Computed values

According to SOGGA, copper aluminium diselenide [P4₂/m] (biaxially strained by +2.25% in the (001) plane) (remark: without LO-TO splitting) has a highest zone-center phonon of 431 cm-1.

At the DFT (r2SCAN) level, In₃AuBa [I4mm] (biaxially strained by -1% in the (110) plane) (remark: without LO-TO splitting) shows a highest zone-center phonon of 149 cm-1.

According to rev-vdW-DF2, aluminum monotelluride [R-3m] (remark: without LO-TO splitting) has a highest zone-center phonon of 431 cm-1.

At the PET-OMat-S (machine-learned potential) level, Ta₅NbC₆ [P-3m1] (remark: without LO-TO splitting) shows a highest zone-center phonon of 653 cm-1.

According to rVV10, Ge2NiH6 [P-3m1] (remark: without LO-TO splitting) has a highest zone-center phonon of 1225 cm-1.

At the DFT (PBEsol) level, In₂Cu₄TiZr [P4/mmm] (remark: without LO-TO splitting) shows a highest zone-center phonon of 237 cm-1.

According to DFT-LDA, SrHfPt2 [P4/mmm] (remark: without LO-TO splitting) has a highest zone-center phonon of 166 cm-1.

According to rVV10, TiPt2Se4Te2 [P-3m1] (+1% uniaxial strain along [11-20]) (remark: without LO-TO splitting) has a highest zone-center phonon of 246 cm-1.

According to DFT (r2SCAN), ordered SrTe₀.₂₅Se₀.₇₅ [R-3m] (remark: without LO-TO splitting) has a highest zone-center phonon of 186 cm-1.

According to DFT (r2SCAN), RbBrF [I4/mmm] (same cell size and shape as RbIF) (remark: without LO-TO splitting) has a highest zone-center phonon of 256 cm-1.

At the hybrid DFT (HSE06) level, Mg2Y2LuIn [P-3m1] (-0.75% biaxial strain in the (0001) plane) (remark: without LO-TO splitting) shows a highest zone-center phonon of 239 cm-1.

According to DFT (PBEsol), Ni₂PtCoFe₂ [P4mm] (biaxially strained by -1.6% in the (110) plane) (remark: without LO-TO splitting) has a highest zone-center phonon of 295 cm-1.

At the MACE-MPA-0 (machine-learned potential) level, NbCo4Al [F-43m] (-1.5% uniaxial strain along [001]) (remark: without LO-TO splitting) shows a highest zone-center phonon of 343 cm-1.

At the DFT (PBEsol) level, cubic perovskite HgCsF₃ (biaxially strained by -3.6% in the (111) plane) (remark: without LO-TO splitting) shows a highest zone-center phonon of 390 cm-1.

At the DFT (PBEsol) level, La2NiSn [R3m] (remark: without LO-TO splitting) shows a highest zone-center phonon of 197 cm-1.

According to BEEF-vdW, InNi₂Au [I-4m2] (remark: without LO-TO splitting) has a highest zone-center phonon of 185 cm-1.

According to DFT (PBEsol), RbClF2 [R-3m] (remark: without LO-TO splitting) has a highest zone-center phonon of 459 cm-1.

According to DFT (PBEsol), copper monosulfide [F-43m] (remark: without LO-TO splitting) has a highest zone-center phonon of 288 cm-1. In experiments on CuS (P63/mmc), the highest zone-centre phonon is 475 cm⁻¹ (film, Raman spectroscopy).

At the DFT (r2SCAN) level, Ti₃WC₄ [Amm2] (remark: without LO-TO splitting) shows a highest zone-center phonon of 766 cm-1.

According to DFT (PBEsol), TiSiO4 [I41/a] (on the lattice of ZrSiO4) (remark: without LO-TO splitting) has a highest zone-center phonon of 771 cm-1.

At the DFT (PBEsol) level, MoV₂O₈ [Cmm2] (+2% uniaxial strain parallel to [100]) (remark: without LO-TO splitting) shows a highest zone-center phonon of 961 cm-1.

At the SevenNet-l3i5+D3(BJ) (machine-learned potential) level, CsCl-type potassium hydride (remark: without LO-TO splitting) shows a highest zone-center phonon of 370 cm-1.

At the MACE-MPA-0 (machine-learned potential) level, Na3Ag3Sb2 [R-3m] (-1% uniaxial strain along [0001]) (remark: without LO-TO splitting) shows a highest zone-center phonon of 197 cm-1.

At the hybrid DFT (HSE06) level, nickel metasilicate [R-3] (same cell size and shape as NiGeO₃) (remark: without LO-TO splitting) shows a highest zone-center phonon of 726 cm-1.